{"formula": "Ca3 In3 Mg2", "sg": "Immm", "xc": "HSE12s", "density of states within about 0.2 eV of the Fermi level [states/eV per atom]": 0.352}
{"formula": "As1 Hf1 Sb1 Zr1(11-20) slab", "sg": "P-6m2", "case": "3.9-Å-thick slab", "xc": "r2SCAN", "density of states within about 0.2 eV of the Fermi level [states/eV per atom]": 0.538}
{"formula": "O8 Si1 Ti3", "sg": "Immm", "xc": "rigid-ion Morse (force field)", "shear modulus (Hill average) [GPa]": 130.6, "Young's modulus (Hill average) [GPa]": 331.9, "Poisson's ratio (Hill average)": 0.270, "longitudinal speed of sound in a polycrystal [km/s]": 9.971, "transverse speed of sound in a polycrystal [km/s]": 5.594, "elastic Debye temperature [K]": 862.2}
{"formula": "Cu3 Ni1(001) slab", "sg": "Pmmn", "case": "17.2-Å-thick slab", "xc": "BEEF-vdW", "density of states within about 0.2 eV of the Fermi level [states/eV per atom]": 0.427}
{"formula": "ScZrN2", "sg": "R-3m", "case": "(11-20) surface, 8.0 Å film", "xc": "PBEsol", "work function [eV]": 2.43}
{"formula": "Al5 P3 Sb2(100) slab", "sg": "Imm2", "case": "6.1-Å-thick slab", "xc": "r2SCAN", "ionization energy [eV]": 5.39}
{"formula": "Au2 Ni3 Pd1 Ta2", "sg": "C222", "xc": "LDA", "density of states within about 0.4 eV of the Fermi level [states/eV per atom]": 0.741}
{"formula": "Pb4SnGeBr12", "sg": "C2/m", "xc": "PET-OMAD-S (machine-learned potential)", "remark": "doubtful: it includes the strain energy of another functional's geometry", "formation energy [eV per atom]": -0.92}
{"formula": "Cr2 O8 Sr3", "sg": "C2", "xc": "HSE12s", "computed gap between filled and empty levels [eV]": 2.939, "largest spin moment on one atom [μB]": 1.007}
{"formula": "Ge1 Hg2 Se4", "sg": "I-4", "case": "neutral Cu interstitial, calculated in a cell of 35 atoms", "xc": "HSE06", "computed widest gap near the Fermi level [eV]": 1.016, "computed gap between filled and empty levels [eV]": 0.000, "measured": "undoped Ge1 Hg2 Se4 (I-4): optical gap 1.17 eV (at an unstated temperature, by diffuse reflectance)"}
{"formula": "C2 Ti1 V1(11-20) slab", "sg": "P6_3/mmc", "case": "4.5-Å-thick slab", "xc": "PBEsol", "computed band gap [eV]": 0.00}
{"formula": "iron disilicide (FeSi2)", "sg": "Cmce", "case": "Li-for-Fe substitution (site 1 of 2), 1-in-8 replacement", "xc": "PBEsol", "substitution energy [eV]": 3.44}
{"formula": "Bi2 Ca1 Sn2(10-11) slab", "sg": "R-3m", "case": "3.9-Å-thick slab", "xc": "PBEsol", "density of states within about 0.2 eV of the Fermi level [states/eV per atom]": 0.620}
{"formula": "Pt4 Sc7 Zn2 Zr1", "sg": "Cm", "case": "intermediate defect pair", "xc": "PET-MAD-S 1.6 (machine-learned potential)", "interaction energy of the pair (negative for attraction) [eV]": -0.098}
{"formula": "Mo4 Nb1 Ta3", "sg": "P4/mmm", "case": "vanadium-for-Nb substitution, 1-in-4 replacement", "xc": "r2SCAN", "substitution energy [eV]": 0.28}
{"formula": "GaPbIO6", "sg": "P312", "xc": "HSE06", "computed band gap [eV]": 3.37}